First-principles data

[r2SCAN] hexagonal OsW2N in P-6m2, no. 187, (10-10) surface: surface energy γ = 3.29 J/m^2
[r2SCAN] NbTeS4 in Cmc21: bandwidth of hyperbolic dispersion = 0.36 eV, C* = 4, L* colour parameter = 66, CIELAB a* = 3, b* value = 3, lowest of the three principal plasma energies = 1.05 eV
[DD-RSH-CAM] monoclinic Ti3Al2O9 in C2/c, no. 15: theoretical difference between the lowest direct and fundamental band gaps (E_dir − E_g) in DD-RSH-CAM = 0.32 eV
[r2SCAN] tetragonal VCu2LiS4 in P-42m, no. 111, (0 0 1) surface (remark: may be polar): surface energy γ = 0.54 J/m^2
[r2SCAN] pyrite-type MgTe2 in Pa-3, no. 205: modulus of rigidity (G) = 25 GPa, elastic modulus (E) = 63 GPa
[Boltzmann equation in the hybrid HSE06] rhombohedral AlLaO3 in R-3c, no. 167, temperature: 300: mean phonon thermal conductivity at 300 K from Boltzmann transport with the HSE06 hybrid functional = 8.90 W m-1 K-1, lowest directional lattice thermal conductivity at 300 K from the Boltzmann transport equation with HSE06 = 8.13 W m-1 K-1, anisotropy factor κ_lat(max)/κ_lat(min) at T = 300 K from the BTE with the HSE06 hybrid functional = 1.28, mode-averaged relative phonon linewidth ⟨Γ/ω⟩ (HSE06 + BTE, 300 K) = 2.20 %, relative coherence contribution to the lattice thermal conductivity at 300 K (BTE, HSE06) = 8.00 %; vs experiment: thermal conductivity 9 W/(m K) (295 K)
[r2SCAN] hexagonal Hg3Ag in P-6m2, no. 187: magnetization M = 0.00 μB per atom
[PBEsol] orthorhombic AlPr2Ge4 in Pnma, no. 62: formation energy = -0.61 eV per atom